Simulation summary

## gamma′-Fe4C, +2.4% uniaxial strain along [110]
SCAN results
net magnetic moment μ: 2.09 Bohr magnetons per atom

## cubic perovskite GeTiO3
HSE06 hybrid DFT results
computed band gap Eg: 3.18 eV

## Na2Zn2CSe (P4mm), +2.4% uniaxial strain along [001]
GGA-PBEsol results
mean atomic volume: 17.7 Å³/atom

## PbBiO3 (Pm-3m)
GGA-PBEsol results
Voigt-Reuss-Hill Poisson ratio ν_VRH: 0.328
speed of sound (longitudinal, polycrystalline): 4.452 km s⁻¹
polycrystalline transverse sound velocity: 2.251 km s⁻¹
Debye temperature ΘD from the average sound velocity: 297.8 K

## WMoSe3Te (P3m1, trigonal), -3.6% biaxial strain in the (0001) plane
r2SCAN+D3(BJ) results
lattice parameter a: 3.236 angstrom
c lattice constant: 27.07 angstrom
calculated density: 8.716 g/cm^3
mean nearest-neighbour distance: 2.542 angstrom
minimum first-shell coordination distance d_min of Mo: 2.505 angstrom
longest Mo–X distance (X = first-shell neighbor): 2.686 angstrom

## In7Ga (Cmmm, orthorhombic), +0.75% uniaxial strain along [100]
PET-OMat-S (machine-learned potential) results
ΔE vs. the undeformed cell: -0.013 meV/atom
uniaxial stress σ (positive in tension): -0.092 GPa

## MnPtGa (P63/mmc), -2.4% biaxial strain in the (0001) plane
SevenNet-0 (machine-learned potential) results
mean atomic volume: 14.8 Å³/atom
measured: unstrained MnPtGa (P63/mmc): volume 15.08 Å³/atom (diffraction)

## rock-salt NdS, +2.4% uniaxial strain along [001], other dimensions held
HSE06 hybrid DFT results
net magnetic moment μ: 1.56 Bohr magnetons per atom